Simulation summary

Task: estimate the MACE-MPA-0+D3(BJ) (machine-learned potential) result for Sc4AlN5 (space group R-3m, No. 166).
Answer: ΔEf -1.9 eV per atom

Task: estimate the DFT-PBEsol result for In2GeSiO7 (space group Cm, No. 8) (+2% biaxial strain in the (010) plane, other dimensions held).
Answer: mean nearest-neighbour (NN) spacing 1.777 Å, shortest center-to-vertex distance in the O coordination polyhedron 1.623 Å and maximum first-shell bond length around oxygen 1.772 Å

Task: estimate the GLLB-SC result for a sheet of NbWReS6 (+3.6% biaxial strain in its plane).
Answer: electron band mass 1.15 m_e

Task: estimate the mBJ result for gamma-Si3N4 (space group Fd-3m) (+1.6% biaxial strain in the (001) plane).
Answer: computed energy gap 4.4 eV
Experiment gives unstrained Si3N4 (Fd-3m) a band gap of 5.05 eV.

Q: What does RPBE give for BaSrZrSnO6 (space group F-43m, No. 216) (+1.2% biaxial strain in the (001) plane)?
A: The computed energy gap is 4.1 eV.

Task: estimate the PET-OMAD-S (machine-learned potential) result for Hf2Nb3N5 (space group R-3m, No. 166).
Answer: min. optical phonon freq. at Γ (imag. as negative) 84.71 cm^-1

Task: estimate the HSE06@PBE result for a 2D sheet of HfSn3S8.
Answer: IP 7.4 eV

Q: What does DFT-PBE give for Cu2NiTi3S8 (space group R-3m, No. 166) (-0.8% biaxial strain in the (0001) plane)?
A: The total magnetic moment per atom is 0.1 μB/atom.